Calculated properties

HSE06@PBE predicts that a sheet of ZrPtS2Se2 has a calculated band gap of 1.24 eV.

DFT (PBE) gives trigonal TiSn [P3̄m1, no. 164] a volume of 24.4 Å³/atom.

DFT (PBEsol) predicts that monoclinic CoNi₂Cu [C2/m, no. 12] (+2% biaxial strain in the (001) plane) has a density of states within about 0.2 eV of the Fermi level of 1.105 states/eV per atom, a mean Fermi velocity of 2.533 10⁵ m/s, a spin polarisation near the Fermi level of -68.11 %, a largest spin moment on one atom of 1.668 μB, an energy relative to the unstrained cell of 8.131 meV/atom and a mean in-plane stress, positive in tension of 5.916 GPa.

DFT (PBE) gives orthorhombic GaAlAsSb [Pmm2, no. 25] (+1% uniaxial strain along [100]) a longest distance from Al to its first shell of neighbours of 2.655 Å and a mean transverse strain of -0.237 %.

PET-OMAD-S (machine-learned potential) gives tetragonal BaCaPd₄Sb₄ [I4/mmm, no. 139] an elastic constant C44 of 17.58 GPa, a Poisson's ratio (Hill average) of 0.342, a longitudinal speed of sound in a polycrystal of 3.674 km/s, a transverse speed of sound in a polycrystal of 1.801 km/s and an elastic Debye temperature of 210.4 K.

HSE06 hybrid DFT gives trigonal Ga₄TeSe₂S [P3m1, no. 156] (-4.5% biaxial strain in the (0001) plane, other dimensions held) a calculated band gap of 0.68 eV.

r2SCAN meta-GGA predicts that trigonal ScInN₂ [P3m1, no. 156] has a volume of 12.1 Å³/atom.

DFT (PBE) gives monoclinic PbGe₅ [C2/m, no. 12] (+3% uniaxial strain along [100]) a lattice constant a of 16.30 Å, a lattice constant b of 4.115 Å, a lattice constant c of 10.09 Å, a density of 5.819 g/cm³, a mean distance to the nearest neighbour of 2.548 Å and a shortest distance from Ge to its first shell of neighbours of 2.457 Å.

DFT-LDA gives tetragonal VTa₂MoSi₈ [P4/mmm, no. 123] a density of states within about 0.4 eV of the Fermi level of 0.289 states/eV per atom.

In experiments on ScN (Fm-3m), the formation enthalpy is -285 kJ/mol (298 K). rev-vdW-DF2 gives rock-salt scandium nitride [Fm3̄m, no. 225] a formation energy of -2.22 eV/atom.

r2SCAN meta-GGA predicts that orthorhombic CdSnSSe [Amm2, no. 38] (at 6 GPa) has a density of states within about 0.2 eV of the Fermi level of 0.184 states/eV per atom and a mean Fermi velocity of 4.921 10⁵ m/s.

DFT (PBEsol) predicts that cubic GaAlO₃ [Pm3̄m, no. 221] (on the lattice of InAlO3) has a mean distance to the nearest neighbour of 1.991 Å and a mean distance from the Ga site to its 12 nearest neighbours of 2.600 Å.

As measured, PrBi2O4Cl (P4/mmm) has a volume of 17.28 Å³/atom (diffraction). MACE-MPA-0 (machine-learned potential) gives tetragonal PrBi₂O₄Cl [P4/mmm, no. 123] a volume of 18.2 Å³/atom.

DFT (PBE) predicts that trigonal SnPb₅Si₂ [P3m1, no. 156] (at 1.5 GPa) has a volume of 34.8 Å³/atom.

r2SCAN meta-GGA gives rhombohedral PtAl [R3̄m, no. 166] a density of states within about 0.2 eV of the Fermi level of 0.253 states/eV per atom, a mean Fermi velocity of 10.29 10⁵ m/s and an energy relative to the P213 structure of 283.8 meV/atom.

DFT (PBEsol) gives TlInBi2 [P4/mmm] a volume of 29.3 Å³/atom.

Measurements on GeO2 (P42/mnm) find a formation enthalpy of -2.004 eV/atom (298.15 K). r2SCAN meta-GGA gives rutile germania [P4₂/mnm, no. 136] (remark: doubtful: it includes the strain energy of another functional's geometry) a formation energy of -1.81 eV/atom.

DFT (PBE) gives hexagonal Nd₃NiB₃C₃ [P6₃/m, no. 176] a volume of 18.6 Å³/atom.

PBE+U gives monoclinic TlCrV₂O₈ [P2₁/m, no. 11] a net magnetic moment of 0.08 μB/atom.

DFT (PBEsol) gives orthorhombic WRuIr₂ [Pmm2, no. 25] a lattice constant a of 2.736 Å, a lattice constant b of 4.349 Å, a lattice constant c of 4.763 Å, a density of 19.61 g/cm³, a mean distance to the nearest neighbour of 2.683 Å and a shortest distance from Ir to its first shell of neighbours of 2.674 Å.

WC predicts that orthorhombic TiNbSi₂ [Cmmm, no. 65] (-2.4% biaxial strain in the (001) plane) has a density of states within about 0.2 eV of the Fermi level of 0.554 states/eV per atom.

vdW-DF-cx gives monoclinic Ga₂AlBN₄ [Cm, no. 8] (at 4.5 GPa) a mean electron effective mass of 0.29 m_e.

Measurements on unstrained Fe0.5Ni0.5 (alloy, Fm-3m) find an ordered moment of 2.54 μB (single crystal, for Fe, 300 K, disordered, neutron scattering). DFT (PBE) gives tetrataenite (FeNi) (-2% uniaxial strain along [110]) a density of states within about 0.2 eV of the Fermi level of 0.617 states/eV per atom, a mean Fermi velocity of 4.604 10⁵ m/s, a spin polarisation near the Fermi level of -26.55 %, a largest spin moment on one atom of 2.542 μB, an energy relative to the unstrained cell of 1.578 meV/atom and a uniaxial stress, positive in tension of -2.241 GPa.

Measurements on unstrained PbVO3 (P4mm) find a = 3.803, c = 4.65 Å (90 K, diffraction). r2SCAN meta-GGA predicts that tetragonal perovskite PbVO₃ (+0.8% biaxial strain in the (110) plane) has a lattice constant a of 3.796 Å, a lattice constant c of 4.806 Å, a density of 7.340 g/cm³, a mean distance to the nearest neighbour of 1.939 Å, a shortest distance from Pb to its first shell of neighbours of 2.403 Å and a longest distance from Pb to its first shell of neighbours of 2.403 Å.

rVV10 gives NbWTe4 [P-6m2] an elastic constant C33 of 47.58 GPa, an elastic constant C44 of 14.68 GPa and a Poisson's ratio (Hill average) of 0.251.

r2SCAN meta-GGA gives triclinic Hf₃ZrTi₂N₆ [P1̄, no. 2] (-0.8% biaxial strain in the (001) plane) a lattice constant a of 3.127 Å, a lattice constant b of 5.402 Å, a lattice constant c of 8.360 Å, a density of 10.20 g/cm³, a mean distance to the nearest neighbour of 2.195 Å and a shortest distance from N to its first shell of neighbours of 2.170 Å.

HSE06@PBE gives rhombohedral PbZnS₂ [R3m, no. 160] a calculated band gap of 1.35 eV.

When unstrained Ru (P63/mmc) is measured, the volume is 13.55 Å³/atom (diffraction). GFN1-xTB (tight binding) gives hcp Ru [P63/mmc] (+2% biaxial strain in the (0001) plane) a volume of 14.5 Å³/atom.

DFT (PBE) predicts that rhombohedral LiCu [R3̄m, no. 166] has a density of states within about 0.2 eV of the Fermi level of 0.338 states/eV per atom and a mean Fermi velocity of 9.003 10⁵ m/s.

vdW-DF-cx predicts that tetragonal La₂FeAlO₆ [P4/mmm, no. 123] (at 10 GPa) has a net magnetic moment of 0.24 μB/atom.

GFN1-xTB (tight binding) gives β-silicon nitride [P6₃/m, no. 176] (+2% biaxial strain in the (0001) plane) a hole mass (harmonic mean over directions) of 1.833 m_e, an energy relative to the unstrained cell of 11.40 meV/atom and a mean in-plane stress, positive in tension of 7.877 GPa.

PET-OMat-S (machine-learned potential) gives orthorhombic Ta₂MoSi₆ [C222, no. 21] a volume of 14.3 Å³/atom.